r2SCAN+rVV10 predicts that orthorhombic AlNaK₂As₂ (Ibam) has a shear modulus μ of 17 GPa and a Young's modulus of elasticity of 42 GPa.
r2SCAN+rVV10 predicts that the Si(1 0 0) surface has a depth of the conduction band minimum below the vacuum level in semilocal DFT of 4.44 eV and a semilocal ionisation potential IP = E_vac − EV of 5.17 eV. As measured, the (100) surface of Si (Fd-3m) has an electron affinity of 3.83 eV ((100) face, angle-resolved UPS) and an ionisation energy of 5.3 eV (diamond, single crystal, (100) face, clean 2x1 reconstructed surface).
r2SCAN meta-GGA gives a dilute H solute in rock-salt TaC (Fm-3m) an enthalpy of solution of H substituting for C of 0.37 eV, a solution energy of H on the C site at saturation of 0.61 eV and a volume change per H atom substituting for C of -2.1 Å^3.
r2SCAN meta-GGA gives Cu4O3 (I41/amd) a crystal density of 6.06 g/cm3, a ΔE vs. competing phases of 13 meV/atom and a cohesive energy Ec of 4.09 eV/atom. Measurements on it find a density of 6.04 g/cm³ (paramelaconite, tetragonal).